DFT results

| compound | space group | case | method | result | lab value |
|---|---|---|---|---|---|
| KMo₂SbO₈ | P1̄, No. 2 | - | r2SCAN | average volume per atom 15.5 A^3/atom | - |
| LaAgSi₂ | Cmcm, No. 63 | - | r2SCAN | K0 92 GPa | - |
| NiGe₂ | Cmce, No. 64 | boron in an interstitial position (Bᵢ) | r2SCAN | binding energy Eb of one inserted B atom -2.45 eV; volume change on inserting one B atom 10.7 Å³; net cell magnetic moment change ΔM for one added B atom 0.00 Bohr magnetons | - |
| Cu3PSe4 | I-42m | - | r2SCAN | calculated minimum direct energy gap 0.28 eV | Cu3PSe4 (Pmn21): optical gap = 1.4 eV (at room temperature, by diffuse reflectance, on a powder) |
| Cu2CdGeSeS3 | Cm | - | r2SCAN | minimum site-exchange energy of two unlike atoms 0.35 eV | - |
| K₂As (101̄1) surface | R3̄m, No. 166 | - | r2SCAN+rVV10 | surface energy 0.33 J/m^2 | - |
| TiWB | Fmmm, No. 69 | - | r2SCAN | calculated density 10.99 g/cm^3; signed distance to the hull of all other phases (positive above) 80 meV per atom; cohesive energy per atom 6.82 eV/atom; Fermi-level density of states 0.60 per eV per atom | - |
| FeCo₄Ga (001) surface | C2/m, No. 12 | - | r2SCAN | surface energy 2.19 J/m^2 | - |
| inverse spinel MgIn₂S₄ (110) surface | Imma, No. 74 | - | LDA | surface energy 0.65 J/m^2 | - |
| TmPdGa₅ | P4/mmm, No. 123 | - | r2SCAN | calculated density 8.23 g/cm^3; signed distance to the hull of all other phases (positive above) 14 meV per atom; Fermi-level density of states 0.32 per eV per atom | - |
| KTaCl₆ (112̄0) surface | R3̄, No. 148 | - | the study of adsorption in HSE06 (starting from r2SCAN+rVV10's structures) | energy of adsorption of CO from the Heyd–Scuseria–Ernzerhof (HSE06) functional -0.07 eV | - |
| ScTi₄N₅ | C2/m, No. 12 | - | r2SCAN | shear modulus μ 192 GPa; modulus of elasticity 468 GPa | - |